DFT results

HSEsol run on ScY3O6 (P-3m1) finished: calculated energy band gap = 4.77 eV
WC run on La2TiCoO6 (Fm-3m) finished: calculated energy band gap = 0.00 eV
PBE+D3(BJ) run on PtTe (R-3m), +1% uniaxial deformation along [1-100] finished: calculated energy band gap = 0.00 eV; vs expt.: unstrained PtTe (R-3m): band gap = 0 eV (a metal, no gap)
HSE06@PBE run on silica (Pna2_1), +2.4% uniaxial deformation along [010] finished: calculated energy band gap = 7.44 eV; vs expt.: unstrained SiO2 (phase not stated): band gap = 9.0 eV (indirect)
GFN1-xTB (tight binding) run on MoSSe (P6_3mc) (remark: doubtful: it relaxed to a cell whose proportions differ from the given one's by over 8%) finished: calculated energy band gap = 1.08 eV; vs expt.: MoSSe (P3m1): optical gap = 1.68 eV (film, 1 layer, photoluminescence)
DFT (LDA) run on YScGaN3 (I4mm) finished: calculated energy band gap = 0.52 eV
PW91 run on GeSb2S4, two-dimensional structure (remark: doubtful: the gap is so narrow that the bands may be crossed or inverted) finished: calculated energy band gap = 0.05 eV
hybrid DFT (HSE06) run on Ge2N2O (Cmc2_1) finished: calculated energy band gap = 4.38 eV
GW (G₀W₀@LDA) run on ScGaAlN3 (P3m1) finished: calculated energy band gap = 2.61 eV
GW (G₀W₀@PBE) run on Sc2Ge2S5 (P-3m1) finished: calculated energy band gap = 1.26 eV
PBE+D3(BJ) run on TiSnS2Se2 (P2/m), -3% biaxial strain parallel to (100) finished: calculated energy band gap = 0.00 eV
hybrid DFT (HSE06) run on zinc-blende SiGe (F-43m) finished: calculated energy band gap = 1.15 eV; vs expt.: Si0.5Ge0.5 (alloy, amorphous): optical gap = 1.43 eV (film, hydrogenated a-Si,Ge:H, about 50 at.% Ge, magnetron sputtered, Tauc plot)